Simulation summary

Within hybrid DFT (HSE06), FrLa(SeO$_4$)$_2$ (space group P$\bar{3}$) is found to have a computed least direct gap of 6.15 eV, a computed band gap with spin-orbit coupling of 6.09 eV and a computed least direct gap with spin-orbit coupling of 6.09 eV. Within hybrid DFT (HSE06), Na$_5$FeCl$_8$ (space group Cmmm) is found to have a computed least direct gap of 3.24 eV. Rb2NaTcF6 (space group I4/mmm) was studied in hybrid DFT (HSE06), where its computed least direct gap equals 2.67 eV. Ba$_3$SiO$_3$(PO$_4$)(OH) (space group C2) was studied in hybrid DFT (HSE06), where its computed least direct gap equals 6.85 eV and its computed band gap with spin-orbit coupling equals 6.86 eV. Within hybrid DFT (HSE06), Cs2Ac2NpSe6 (space group C2/m) is found to have a computed least direct gap of 2.49 eV. Y$_2$NiCoO$_6$ (space group R$\bar{3}$) was studied in hybrid DFT (HSE06), where its computed least direct gap equals 2.07 eV. Yb$_2$Te$_5$O$_{13}$ (space group P$\bar{1}$) was studied in r2SCAN+rVV10, where its computed least direct gap equals 0.60 eV and its computed band gap with spin-orbit coupling equals 0.52 eV. Within GW (G₀W₀@r2SCAN), CdZnGe$_2$P$_4$ (space group I$\bar{4}$) is found to have a computed least direct gap of 1.89 eV, a quasiparticle weight at valence top of 0.77, a quasiparticle weight at conduction bottom of 0.78, a computed band gap with spin-orbit coupling of 1.87 eV and a computed least direct gap with spin-orbit coupling of 1.88 eV. ZrTiIr$_2$As$_2$ (space group Pm) was studied in hybrid DFT (HSE06), where its computed least direct gap equals 1.30 eV, its computed band gap with spin-orbit coupling equals 1.15 eV and its computed least direct gap with spin-orbit coupling equals 1.15 eV. Within hybrid DFT (HSE06), RbMgRuCl$_6$ (space group P312) is found to have a computed least direct gap of 2.18 eV. Within hybrid DFT (HSE06), YAcCr$_2$O$_8$ (space group F222) is found to have a computed least direct gap of 2.24 eV and a computed band gap with spin-orbit coupling of 2.12 eV. Within hybrid DFT (HSE06), C$_{11}$H$_8$N$_4$ (space group P2$_1$/m) is found to have a computed least direct gap of 2.13 eV and a computed band gap with spin-orbit coupling of 1.78 eV. K$_3$FeO$_2$ (space group P4$_1$2$_1$2) was studied in DFT (r2SCAN), where its computed least direct gap equals 1.89 eV. BaAu$_2$SiSe$_3$S (space group P1) was studied in hybrid DFT (HSE06), where its computed least direct gap equals 1.72 eV, its computed band gap with spin-orbit coupling equals 1.41 eV and its computed least direct gap with spin-orbit coupling equals 1.68 eV. Within GW (G₀W₀@r2SCAN), AgHgAsS$_3$ (space group Cc) is found to have a computed least direct gap of 2.18 eV, a quasiparticle weight at valence top of 0.75, a quasiparticle weight at conduction bottom of 0.78, a computed band gap with spin-orbit coupling of 2.11 eV and a computed least direct gap with spin-orbit coupling of 2.17 eV. In the lab, AgHgAsS3 (Cc) shows a band gap of 1.9 eV (powder) and an optical gap of 1.9 eV (at an unstated temperature). Ag$_6$CuF$_8$ (space group C2/m) was studied in hybrid DFT (HSE06), where its computed least direct gap equals 2.13 eV. Within r2SCAN+rVV10, CsTe$_4$Se$_2$ (space group P1) is found to have a computed least direct gap of 0.97 eV and a computed band gap with spin-orbit coupling of 0.82 eV. Within DFT (r2SCAN), CuSb(PO$_4$)$_2$ (space group P2$_1$/m) is found to have a computed least direct gap of 0.27 eV and a computed band gap with spin-orbit coupling of 0.18 eV. Ca2MnRhO6 (space group C2/m) was studied in hybrid DFT (HSE06), where its computed least direct gap equals 1.00 eV. Within hybrid DFT (HSE06), Sr$_3$ZnRhO$_6$ (space group R$\bar{3}$c) is found to have a computed least direct gap of 1.40 eV. Within DFT (r2SCAN), Sr$_2$ZnNpO$_6$ (space group C2/m) is found to have a computed least direct gap of 2.32 eV and a computed band gap with spin-orbit coupling of 1.94 eV. Na3Sc3UTe8 (space group R-3m, No. 166) was studied in r2SCAN+rVV10, where its computed least direct gap equals 0.48 eV. TaBrCl$_4$ (space group P$\bar{1}$) was studied in hybrid DFT (HSE06), where its computed least direct gap equals 3.61 eV, its computed band gap with spin-orbit coupling equals 3.42 eV and its computed least direct gap with spin-orbit coupling equals 3.47 eV. Within hybrid DFT (HSE06), PaZrBr5 (space group P21/m) is found to have a computed least direct gap of 0.22 eV.